DFT results

In the lab, Ag2Nb4O11 (Cc) shows a volume of 12.12 Å³/atom (diffraction). We ran r2SCAN on monoclinic silver niobium oxide Ag2Nb4O11 [#9] and found that its volume is 12.2 Å³/atom.
We ran r2SCAN on trigonal cesium niobium sulfide CsNb3S6 [#162] and found that its volume is 26.8 Å³/atom.
When Ca3CN [C2/m] is calculated with r²SCAN+rVV10, the volume is 22.8 Å³/atom.
When Bi2TeSe2 (R-3m) is measured, the volume is 29.43 Å³/atom (diffraction). We ran r²SCAN+rVV10 on skippenite (Bi2TeSe2) and found that its volume is 30.9 Å³/atom.
We ran r²SCAN+rVV10 on rhombohedral Cr1 F3 Na3 O3 [#146] and found that its volume is 12.1 Å³/atom.
We ran HSE06 on RbBaBi [Pnma] and found that its volume is 45.9 Å³/atom.
Experiment gives Bi2Ti4O11 (C2/c) a volume of 12.19 Å³/atom (diffraction). We ran HSE06 on α-Bi2Ti4O11 and found that its volume is 12.2 Å³/atom.
When rhombohedral palladium platinum telluride PdPtTe3 [#166] is calculated with rev-vdW-DF2, the volume is 24.1 Å³/atom.
Experimentally, ZrNbP (Pnma) has a volume of 17.08 Å³/atom (diffraction). We ran r2SCAN on hexagonal zirconium niobium phosphide ZrNbP [#189] and found that its volume is 17.1 Å³/atom.
When HfRuGe [P-62m] is calculated with r2SCAN, the volume is 16.2 Å³/atom.
We ran r2SCAN on tetragonal KAu2Sn2 intermetallic [#129] and found that its volume is 26.0 Å³/atom.
When triclinic O6 Pb1 Sr1 Te2 [#1] is calculated with r2SCAN, the volume is 18.2 Å³/atom.
We ran r2SCAN on monoclinic potassium cadmium iodide K2CdI4 [#4] and found that its volume is 44.0 Å³/atom.
When triclinic cesium gold fluoride CsAu2F7 [#1] is calculated with r2SCAN, the volume is 19.2 Å³/atom.
Experiment gives F3 Ga1 H3 N1 (Aem2) a volume of 9.14 Å³/atom (diffraction). We ran HSE06+D3 on orthorhombic F3 Ga1 H3 N1 [#39] and found that its volume is 9.0 Å³/atom.
When tetragonal magnesium ruthenium silicide MgRu2Si2 [#139] is calculated with r2SCAN, the volume is 15.7 Å³/atom.
When FeAuSe2 [I-42d] is calculated with r2SCAN, the volume is 23.5 Å³/atom.
In experiments on AlAsO4 (P3121), the volume is 13.63 Å³/atom (293 K, diffraction). When AlAsO4 [I41md] is calculated with PBE, the volume is 9.3 Å³/atom.
We ran r²SCAN+rVV10 on rhombohedral potassium lead tungsten oxide K2PbW2O8 [#166] and found that its volume is 16.4 Å³/atom.
As measured, BaAg2As2 (I4/mmm) has a volume of 23.02 Å³/atom (295 K, diffraction). When tetragonal barium silver arsenide BaAg2As2 [#139] is calculated with r2SCAN, the volume is 23.5 Å³/atom.
When Na5Ir2(HF2)F10 [P-1] (no spin) is calculated with r2SCAN, the volume is 12.9 Å³/atom.
When rhombohedral B2 Mg2 O1 [#166] is calculated with r2SCAN, the volume is 9.6 Å³/atom.
When OsTeS [Pmn21] is calculated with r2SCAN, the volume is 19.3 Å³/atom.
We ran r²SCAN+rVV10 on Cs4MgP2 [R-3m] and found that its volume is 44.9 Å³/atom.